TaV₃C₄ (space group Pm-3m)
functional: GFN1-xTB (tight binding)
volume: 8.1 Å³ per atom

Au₂ZnGeS₄ (space group I-42m)
functional: r2SCAN+D3(BJ)-ATM
volume: 20.9 Å³ per atom

Ag₂ZnGeTe₄ (space group I-42m)
functional: DFT-r2SCAN
volume: 30.6 Å³ per atom

Pd5AgS (space group P4/mmm)
functional: DFT-PBEsol
volume: 15.0 Å³ per atom

MgAgAs-type TiPtGe
functional: DFT-PBEsol
volume: 17.2 Å³ per atom

K2CdSnS4 (space group I-4), at 1 GPa
functional: DFT (LDA)
volume: 25.4 Å³ per atom

HfMo₃Ga₂C₂ (space group P3m1)
functional: DFT-r2SCAN
volume: 13.9 Å³ per atom

filled β-cristobalite-type CsTaN2 (space group Fd-3m)
functional: DFT-PBEsol
volume: 21.8 Å³ per atom

CdInPS (space group R3m)
functional: DFT-PBEsol
volume: 25.1 Å³ per atom

Ta₅Pd (space group Cmmm)
functional: DFT-PBEsol
volume: 17.1 Å³ per atom

B₃N₂P (space group I-4m2), -1.6% uniaxial strain along [110]
functional: GAM
volume: 7.6 Å³ per atom

beta-tungsten, -0.75% biaxial strain in the (001) plane
functional: spline MEAM (force field)
volume: 15.7 Å³ per atom
observed: unstrained W (Pm-3n): volume = 16.42 Å³/atom (diffraction)